Simulation summary

Formula; Symmetry; System; Functional; Remark; Result; lab value
MnPtCo2Ni4; Pmm2; -; AM05; -; "density of states within about 0.2 eV of the Fermi level 1.534 states/eV per atom; spin polarisation near the Fermi level -19.59 %; largest spin moment on one atom 2.703 μB"; -
D023 HfAl3; -; -; DFT-r2SCAN; -; "density of states within about 0.2 eV of the Fermi level 0.272 states/eV per atom; melting point 1790 K"; melting point = 1863 K (assessed phase diagram)
zinc-blende InP; F-43m; +3% biaxial strain in the (001) plane; DFT-PBEsol; -; "energy relative to the unstrained cell 11.35 meV/atom; mean in-plane stress, positive in tension 2.456 GPa"; -
high tridymite (SiO2); -; (0001) plane strained biaxially by -1%; CHGNet 0.3.0 (machine-learned potential); -; "energy relative to the unstrained cell 2.724 meV/atom; mean in-plane stress, positive in tension -2.543 GPa"; -
Hf2Si3C4Ge; R3m; -; rev-vdW-DF2; -; density of states within about 0.2 eV of the Fermi level 0.179 states/eV per atom; -
indium gallium nitride (InGaN2); P3m1; ordered P3m1 structure with 50% unlike-atom pairs; GFN1-xTB (tight binding); -; volume 15.0 Å³ per atom; -
lithium tantalum niobium oxide (Li2TaNbO6); R3; (0001) plane strained biaxially by +2.25%; DFT-PBE; -; volume 11.2 Å³ per atom; -
intermetallic InGaBi2; P4/mmm; (001) plane strained biaxially by +1.5%; DFT-PBE; -; strain normal to the (001) plane -1.726 %; -
Zn6TeSe5; R32; on the lattice of Mn6TeSe5; DFT-PBEsol; doubtful; density of states within about 0.4 eV of the Fermi level 0.128 states/eV per atom; -
Mg2SnSiN4; Ama2; -; PET-OMat-S+D3(BJ) (machine-learned potential); -; bulk modulus 146 GPa; -
molybdenum tungsten chromium nitride (MoWCrN3); P3m1; -; MACE-MPA-0 (machine-learned potential); -; volume 9.6 Å³ per atom; -
ZnNSe3; C2/m; at a pressure of 4.5 GPa; PBE+D3(BJ); -; volume 17.8 Å³ per atom; -
strontium aluminum tantalum oxide (Sr2AlTaO6); C2/m; -1.5% axial strain in the [010] direction; DFT-PBE; -; calculated band gap 3.71 eV; -
lead manganese mercury oxide (Pb2MnHgO4); P4/mmm; -; DFT-HSE06; -; calculated band gap 1.31 eV; -
ZrNF; F-43m; +1% axial strain in the [001] direction; DFT-PBEsol; -; "energy relative to the unstrained cell 1.258 meV/atom; uniaxial stress, positive in tension 3.942 GPa"; -
Sr2Pb2O3S; Fmm2; +1.6% biaxial strain in the (001) plane; HSE06@PBE; -; calculated band gap 1.09 eV; -